{"compound": "Ca4SnSiO4", "space_group": "Pmn21", "method": "r²SCAN", "average volume per atom [Å^3/atom]": 18}
{"compound": "Cs2Cu2SnO4", "space_group": "C2/c", "method": "r²SCAN", "average volume per atom [Å^3/atom]": 24}
{"compound": "SrSnF6", "space_group": "R-3", "method": "r²SCAN", "average volume per atom [Å^3/atom]": 13}
{"compound": "CsK2SnBS5", "space_group": "P-1", "method": "r²SCAN+rVV10", "average volume per atom [Å^3/atom]": 28}
{"compound": "HfSn3O8", "space_group": "P2/c", "method": "r²SCAN", "average volume per atom [Å^3/atom]": 12}
{"compound": "beta-Ni(OH)2", "method": "r²SCAN+U+rVV10", "average volume per atom [Å^3/atom]": 8, "measured": "volume 7.80 Å³/atom (293 K, diffraction)"}
{"compound": "TiO(CO3)", "space_group": "P212121", "method": "r²SCAN", "average volume per atom [Å^3/atom]": 14}
{"compound": "MoO2", "space_group": "Pnma", "method": "r²SCAN", "average volume per atom [Å^3/atom]": 11, "measured": "MoO2 (P21/c): volume 10.83 Å³/atom (diffraction)"}
{"compound": "Ba16Ru3O20", "space_group": "Immm", "method": "r²SCAN", "average volume per atom [Å^3/atom]": 19}
{"compound": "Ac3CdP3Te", "space_group": "R3m", "method": "r²SCANh", "average volume per atom [Å^3/atom]": 32}
{"compound": "As15Te2S16Br15", "space_group": "P1", "method": "HSE06+D3", "average volume per atom [Å^3/atom]": 24}
{"compound": "TlHf4Zr2N7", "space_group": "R-3m", "method": "r²SCAN", "average volume per atom [Å^3/atom]": 13}
{"compound": "Ba4GeO3", "space_group": "Cmcm", "method": "r²SCAN", "average volume per atom [Å^3/atom]": 24}
{"compound": "Pr4Ni25", "space_group": "P6/mmm", "method": "r²SCAN", "average volume per atom [Å^3/atom]": 14}
{"compound": "BaSrTi2O6", "space_group": "R3m", "method": "r²SCAN", "average volume per atom [Å^3/atom]": 12}
{"compound": "Ta4Si2C3", "space_group": "P-3m1", "method": "r²SCAN", "average volume per atom [Å^3/atom]": 13}